Computed values

Ba2IrO4 (I4/mmm) / vdW-DF2 / near-Fermi-level density of states (DOS, window half-width ≈ 0.4 eV) 0.482 states/eV per atom
NbPtCu (P-6m2) / DFT-PBEsol / frequency of the lowest Γ-point optical mode (negative values denote imaginary frequencies) 80.51 1/cm
orthorhombic Pb2SeTe (#59) / DFT-PBEsol / atomic volume 30.9 Å3/atom
trigonal Cd4Zn2Se3Te3 (#156), Hg at the Cd position (site 4 of 4), substitution level 1/12 / HSE03 / calculated largest energy gap near the Fermi level 0.846 eV / calculated E_gap (HOMO-LUMO) 0.846 eV
tetragonal Ag2ZnAlTe4 (#82), In at the Al position, substitution level 1/4 / hybrid DFT (HSE06) / near-Fermi-level density of states (DOS, window half-width ≈ 0.4 eV) 0.472 states/eV per atom
orthorhombic CuTa2O6 (#71), Ag at the Cu position (site 2 of 2), substitution level 1/4 / DFT (r2SCAN) (remark: doubtful) / M_tot per cell 2 Bohr magnetons
orthorhombic Hf3CP (#63) / PET-OMAD-S (machine-learned potential) / bulk modulus B0 170 GPa
(11-20) trigonal Sr6Pt2Au surface (#162), 7.4 Å thick film / SOGGA (remark: doubtful: it includes the strain energy of another functional's geometry) / surface energy 0.62 J/m²
Cu2Bi5O12 (C2/m), neutral O vacancy (next to 2 Bi and 2 Cu), 38-atom cell, from the pure elements / hybrid DFT (HSE06) (remark: doubtful: it includes the strain energy of another functional's geometry) / E_f -0.21 eV
monoclinic ZrVO4 (#13), neutral Zr-on-vanadium antisite, 24-atom supercell, elemental reference states / r2SCAN+rVV10 (remark: doubtful: it includes the strain energy of another functional's geometry) / E_f -2.51 eV
zeta-Ti4N3 / DFT (r2SCAN) (remark: doubtful: the average over energy may be far from the value at the Fermi level itself, and can even change the other way) / near-Fermi-level density of states (DOS, window half-width ≈ 0.4 eV) 0.451 states/eV per atom
cubic TaFe4Au (#216), neutral missing Ta atom, 24 atoms/cell / PBEsol+DMFT / largest screened d-shell local moment in the paramagnetic phase 1.750 Bohr magnetons / max. instantaneous d moment 2.335 Bohr magnetons
(110) cubic NbCo2Ga surface (#225), 8.3 Å thick film / hybrid DFT (HSE06) / calculated band gap 0.00 eV
Cu4Ge (I4/m) / r2SCAN-L / atomic volume 12.5 Å3/atom
tetragonal Rb5Cl4I (#139) / DFT-PBEsol / frequency of the lowest Γ-point optical mode (negative values denote imaginary frequencies) 19.46 1/cm / ⟨ε∞⟩ 2.486 / zero-frequency electronic refractive index (directional average) 1.577 / birefringence n∥ − n⊥ relative to the optic axis -0.007
tetragonal CaPdRuGe2 (#119), neutral Ge interstitial, 25-atom supercell, elemental reference states / hybrid DFT (HSE06) (remark: doubtful: it includes the strain energy of another functional's geometry) / E_f 3.72 eV
(11-20) rhombohedral In2Al2BAs5 surface (#160), 4.0 Å thick film / r2SCAN+D3(BJ)-ATM (remark: doubtful: it includes the strain energy of another functional's geometry) / surface energy 0.49 J/m²
(110) tetragonal Au3Cu2 surface (#139), 6.0 Å thick film / WC (remark: doubtful: it includes the strain energy of another functional's geometry) / surface energy 1.66 J/m²; vs experiment: Cu0.4Au0.6 (alloy): mean surface energy = 0.91 J/m² (1123 K)
monoclinic SnPb5S3Te3 (#8) / DFT (r2SCAN) / atomic volume 31.1 Å3/atom
monoclinic Ba2Ag5BiS6 (#12) / MS2 / calculated largest energy gap near the Fermi level 1.352 eV / calculated E_gap (HOMO-LUMO) 1.352 eV
tetragonal Ag2Cu3 (#139) / DFT-PBEsol / calculated band gap 0.00 eV
(001) monoclinic Pd3AuSn surface (#15), 4.6 Å thick film / DFT-PBEsol / near-Fermi-level density of states (DOS, window half-width ≈ 0.2 eV) 0.420 states/eV per atom
D024 ZrPd3 (P63/mmc) / DFT (r2SCAN) / atomic volume 16.0 Å3/atom; vs experiment: volume = 15.74 Å³/atom (diffraction)
CoRh4 (I4/m) / DFT-PBEsol / atomic volume 13.0 Å3/atom
YbNiSb (F-43m), neutral Yb vacancy, 24-atom cell / DFT-PBEsol / electron spin polarization in an energy window around EF -21.32 % / largest on-site spin moment 0.307 Bohr magnetons
hexagonal CaMg3Cu3 (#176) / DFT-PBEsol (remark: without LO-TO splitting) / ω_max(Γ) 276 1/cm
monoclinic SnGe5Si8 (#8), neutral missing Ge atom (next to 1 Ge, 1 Si and 2 Sn), 42 atoms/cell / DFT (r2SCAN) / average outward relaxation of the first-neighbor shell around the defect -0.286 angstrom / greatest distance moved by any host atom 0.477 angstrom
monoclinic HfSe3 (#11), Si at the Se position (site 1 of 3), 8.33% Si substitution / rVV10 / near-Fermi-level density of states (DOS, window half-width ≈ 0.4 eV) 0.280 states/eV per atom
TiVZn4 (P4/mmm), (110) surface, 3.8 Å film / PBEsol+SOC (remark: doubtful) / near-Fermi-level density of states (DOS, window half-width ≈ 0.2 eV) 0.867 states/eV per atom
(110) tetragonal MoNiCu2 surface (#99), 5.5 Å thick film / r2SCAN+rVV10 (remark: doubtful) / near-Fermi-level density of states (DOS, window half-width ≈ 0.2 eV) 0.943 states/eV per atom
cubic V6SnGe (#200), Ga at the Sn position, substitution level 1/4 / rVV10 / near-Fermi-level density of states (DOS, window half-width ≈ 0.4 eV) 1.343 states/eV per atom
tetragonal CuHg2AlS4 (#82) / DFT (r2SCAN) / ΔEf -0.59 eV atom⁻¹